Crystal & Space group & Case & expt. & Functional & Cell volume per atom [Å³/atom] \\
\hline
Pb2Si & Imma & - & - & DFT (PBEsol) & 31.9 \\
BaMg$_4$Ga$_2$Si & P4/mmm, No. 123 & - & - & vdW-DF3-opt1 & 23.4 \\
zinc silicon nitride (ZnSiN$_2$) & R-3m, No. 166 & at 6 GPa & - & PET-OMat-S+D3(BJ) (machine-learned potential) & 8.4 \\
La3YIn4S12 & Pm & - & - & r2SCAN meta-GGA & 23.2 \\
CsAgF$_5$ & C2/m, No. 12 & - & - & DFT (PBEsol) & 18.0 \\
In$_3$GaP$_3$As & Pm, No. 6 & at 6 GPa & - & DFT (PBEsol) & 22.8 \\
BaZnGa & P-6m2, No. 187 & - & - & r2SCAN meta-GGA & 28.6 \\
MgZn$_5$CdO$_7$ & Cm, No. 8 & - & - & MACE-MPA-0 (machine-learned potential) & 12.9 \\
PtCuAl$_2$ & Fm-3m, No. 225 & - & - & r2SCAN+rVV10 & 13.6 \\
SrTa2O6 & P4/mmm & - & SrTa2O6 (Pnma): volume 13.12 Å³/atom (diffraction) & r2SCANh & 13.6 \\
Mg$_2$Hg$_2$SSe$_3$ & P3m1, No. 156 & -3% biaxial strain in the (10-10) plane & - & DFT (PBEsol) & 25.9 \\
NiSnF6 & R-3 & -1% uniaxial strain along [0001] & unstrained NiSnF6 (R-3): volume 13.18 Å³/atom (diffraction) & HSE06 hybrid DFT & 14.0 \\
PdAlTe$_4$ & P-1, No. 2 & - & - & SG4 & 24.6 \\
Ti2PtLiIn2 & P-6m2 & - & - & BEEF-vdW & 17.9 \\
sodium nitrate (NaNO$_3$) & R32, No. 155 & - & NaNO3 (R-3c): volume 12.48 Å³/atom (293 K, diffraction) & DFT (PBEsol) & 12.9 \\
B$_3$N$_2$P & R32, No. 155 & - & - & DFT-LDA & 12.0 \\
Na$_2$CsNbO$_4$ & I-42m, No. 121 & -2% biaxial strain in the (001) plane & - & DFT-LDA & 16.5 \\
ordered Sc$_{3}$Al$_{0.5}$Ga$_{0.5}$Si$_{2}$ & #12 & - & - & r2SCAN+D3(BJ)-ATM & 18.4 \\
Nb$_2$IrPt$_5$ & I4/mmm, No. 139 & -3% uniaxial strain along [100] & - & DFT (PBEsol) & 15.1 \\
LiBaN & P4$_2$/mmc, No. 131 & - & - & DFT (PBEsol) & 19.9 \\
IrCu2Al3 & P-3m1 & - & - & PET-MAD-S 1.6 (machine-learned potential) & 13.1 \\
ZrWS$_4$ & P-6m2, No. 187 & - & - & BEEF-vdW & 21.6 \\
InTiAl$_2$Sb$_4$ & I-4, No. 82 & - & - & PET-OMat-S (machine-learned potential) & 32.2 \\
CuAl$_5$ & C2/m, No. 12 & - & - & EAM (force field) & 15.9 \\